crystal; space group; case; method; remark; computed electronic band gap [eV]; experimental value
GaAl3N4; P-4m2, tetragonal; (100)-plane biaxial strain: +2%; GW (G0W0@r2SCAN); -; 4.50; Al0.75Ga0.25N (alloy, wurtzite, P63mc): band gap 5.25 eV (film, 300 K, deep-UV photoluminescence)
PbSiAs2; I-42d; -; TPSS; doubtful: the gap is so narrow that the bands may be crossed or inverted; 0.03; -
ZnAlAsS; R3m, rhombohedral; under biaxial strain of -3.6% in the (0001) plane, other dimensions fixed; HSE06; -; 2.32; -
Mg2SiSe4; Fd-3m; -; HSE12; -; 1.23; -
wurtzite BeO; P63mc; -1.5% biaxial strain in the (11-20) plane; PBE0; -; 10.50; unstrained BeO (P63mc): band gap 10.6 eV
In3Pt2; C2/m, monoclinic; -; vdW-DF2; -; 0.00; -
Na4Be4AsP3; Imm2; -; HSE06; -; 1.93; -
Ir3Cu; P4/mmm, tetragonal; -; LDA; -; 0.00; -
VSn3S5Se3; Pm, monoclinic; -; HSE06; -; 0.00; -
Ga2Al2As3Sb; C2, monoclinic; (001)-plane biaxial strain: -2%; HSE06; -; 1.50; -
YLu3Ni4Sb4; P-43m, cubic; -; r2SCAN; -; 0.33; -
hafnium triselenide; P21/m, monoclinic; -; HISS; -; 1.30; band gap 1.02 eV